Simulation summary

crystal  symmetry  system  theory  mean atomic volume [Å^3/atom]  measured
Ta2TiSi2C5  P3m1  at 20 GPa  r²SCAN  11.4  -
distorted 1T-niobium ditelluride  -  biaxial ε∥ = -1.5%, (100) plane  PET-OMat-S (machine-learned potential)  26.8  unstrained NbTe2 (C2/m): volume 26.20 Å³/atom (diffraction)
Mn-Au compound MnAu5  Pmmn, No. 59  -  SevenNet-0 (machine-learned potential)  17.5  -
CaLaAuSSe2  Cmcm, No. 63  -  PBEsol  23.9  -